First-principles data

Al1 Ga4 In2 P7 (R3m, no. 160)
functional: r2SCAN
hole mass (harmonic mean over directions): 0.285 m_e

Os2 S1 Sb2 Te1 (P-1, no. 2), under uniaxial strain of -2.4% in the [010] direction
functional: r2SCAN
hole mass (harmonic mean over directions): 0.616 m_e
energy relative to the unstrained cell: 8.468 meV/atom
uniaxial stress, positive in tension: -5.476 GPa

Hf2 Nb1 O8 Sc1 (I-4m2, no. 119), in the AlHf2NbO8 lattice
functional: PBEsol
hole mass (harmonic mean over directions): 2.873 m_e

C2H10N2OTe3W (P21/c)
functional: r2SCAN+D3(BJ)
hole mass (harmonic mean over directions): 1.178 m_e

Al2 Li2 S6 Si1 (Cc, no. 9)
functional: r2SCAN+SOC
remark: doubtful
hole mass (harmonic mean over directions): 0.979 m_e

C5 Fe1 O5 (C2/c, no. 15), at 6 GPa
functional: rVV10
remark: doubtful
hole mass (harmonic mean over directions): 3.176 m_e

Be1 Cd1 Hg1 Se3 (P3m1, no. 156), under biaxial strain of -0.5% in the (0001) plane
functional: r2SCAN
hole mass (harmonic mean over directions): 0.218 m_e
energy relative to the unstrained cell: 0.390 meV/atom
mean in-plane stress, positive in tension: -0.420 GPa

MgSn2Cl6 (C2/m)
functional: r2SCAN
hole mass (harmonic mean over directions): 1.960 m_e

IrAsTe (Pca21), -2.25% uniaxial strain along [010], other dimensions held
functional: r2SCAN
remark: doubtful
hole mass (harmonic mean over directions): 0.336 m_e

Cl1 In1 Te1 (C2/m, no. 12)
functional: SCAN
remark: doubtful: the cells may differ in a second way, such as a distortion that only some of them made, so their differences needn't come from the stated change
hole mass (harmonic mean over directions): 0.801 m_e

K2 Mn1 S2 (Ibam, no. 72)
functional: PBEsol
hole mass (harmonic mean over directions): 0.949 m_e
largest spin moment on one atom: 4.058 μB
lab value: ordered moment = 2.279 μB (orthorhombic K2 Mn1 S2 type, single crystal, for Mn, 4 K, single-crystal neutron diffraction)

Au1 Ba1 F5 (P-1, no. 2)
functional: MVS
remark: doubtful
hole mass (harmonic mean over directions): 1.095 m_e